Simulation summary

Calculations on CsCuCdI6 (P2) with hybrid DFT (HSE06) yield a calculated min. direct gap of 1.80 eV.
Calculations on FIO$_2$ (#9) with hybrid DFT (HSE06) yield a calculated min. direct gap of 4.18 eV.
With hybrid DFT (HSE06), we obtain for LiO$_3$Ta (#52) a calculated min. direct gap of 4.72 eV. In the lab, LiO3Ta (R3c) shows a smallest direct gap of 4.9 eV (298 K).
Calculations on Cd2P2Se6 (R-3) with r2SCAN+D4 yield a calculated min. direct gap of 1.97 eV.
Calculations on GaAlV2O8 (P2) with DFT (r2SCAN) yield a calculated min. direct gap of 1.82 eV.
Calculations on Cs$_2$FNO$_3$ (#8) with hybrid DFT (HSE06) yield a calculated min. direct gap of 5.50 eV.
Calculations on As$_3$Ba$_3$OTa (#62) with hybrid DFT (HSE06) yield a calculated min. direct gap of 1.68 eV.
Calculations on BrCdHS (#186) with HSE06+D3 yield a calculated min. direct gap of 3.75 eV, a ρ$_{calc}$ of 4.44 g/cc and an energy above the convex hull of competing phases of 23 meV/atom.
With hybrid DFT (HSE06), we obtain for B$_2$GaO$_6$Tl (#148) a calculated min. direct gap of 4.06 eV.
With hybrid DFT (HSE06), we obtain for AgCu$_2$S$_4$Ta (#111) a calculated min. direct gap of 3.36 eV.
Calculations on GaH$_3$I$_3$P (#146) with r2SCAN+D4 yield a calculated min. direct gap of 2.66 eV.
Calculations on AgAl2AsSe2 (I-4m2) with hybrid DFT (HSE06) yield a calculated min. direct gap of 1.89 eV.
With r2SCAN+D4, we obtain for AsGeSe (#12) a calculated min. direct gap of 0.63 eV.
With hybrid DFT (HSE06), we obtain for CsCo2TaS6 (P-31m) a calculated min. direct gap of 1.61 eV.
With hybrid DFT (HSE06), we obtain for Ge$_3$Rh$_2$Te$_3$ (#148) a calculated min. direct gap of 0.84 eV.
With hybrid DFT (HSE06), we obtain for Na$_3$O$_2$PS$_2$ (#42) a calculated min. direct gap of 5.10 eV.
Calculations on InSbO4 (Cmmm) with hybrid DFT (HSE06) yield a calculated min. direct gap of 2.60 eV, a ρ$_{calc}$ of 6.79 g/cc and an energy above the convex hull of competing phases of 22 meV/atom. In experiments on InSbO4 (monoclinic), the density is 6.89 g/cm³.
With DFT (r2SCAN), we obtain for As$_2$MgMo (#194) a calculated min. direct gap of 0.99 eV.
With HSE06+D3, we obtain for GeInTe$_3$ (#148) a calculated min. direct gap of 1.05 eV, a ρ$_{calc}$ of 6.42 g/cc and an energy above the convex hull of competing phases of -29 meV/atom.
With hybrid DFT (HSE06), we obtain for Li2FeGaTe4 (P-4m2) a calculated min. direct gap of 1.47 eV.
Calculations on CdAl2Te4 (P-3m1) with hybrid DFT (HSE06) yield a calculated min. direct gap of 1.03 eV.
With hybrid DFT (HSE06), we obtain for LiLuO$_2$ (#166) a calculated min. direct gap of 6.31 eV, a ρ$_{calc}$ of 7.66 g/cc and an energy above the convex hull of competing phases of 89 meV/atom.
Calculations on Hf$_2$PtS$_2$Se$_4$ (#156) with hybrid DFT (HSE06) yield a calculated min. direct gap of 1.82 eV.
With hybrid DFT (HSE06), we obtain for Cu$_2$HfTe$_4$Tl$_2$ (#12) a calculated min. direct gap of 0.38 eV.
Calculations on As$_4$S$_4$Se (#15) with hybrid DFT (HSE06) yield a calculated min. direct gap of 2.11 eV.
With hybrid DFT (HSE06), we obtain for Na2TlAgF6 (R3) a calculated min. direct gap of 3.55 eV, a ρ$_{calc}$ of 5.11 g/cc and an energy above the convex hull of competing phases of -1 meV/atom.
With hybrid DFT (HSE06), we obtain for B$_2$MgO$_6$Sr$_2$ (#12) a calculated min. direct gap of 6.52 eV. Experimentally, it has an optical gap of 7.21 eV (single crystal, UV cut-off edge in transmission).
With hybrid DFT (HSE06), we obtain for HfNa$_5$Nb$_3$O$_{12}$ (#143) a calculated min. direct gap of 3.83 eV.
Calculations on CH$_3$NH$_3$F (#160) with hybrid DFT (HSE06) yield a calculated min. direct gap of 8.46 eV.
Calculations on NaRbTe (#129) with r2SCAN+rVV10 yield a calculated min. direct gap of 2.56 eV.
With hybrid DFT (HSE06), we obtain for CuTeSeCl (P21/c) a calculated min. direct gap of 1.90 eV.
With hybrid DFT (HSE06), we obtain for F$_{11}$NaZnZr$_2$ (#12) a calculated min. direct gap of 8.29 eV.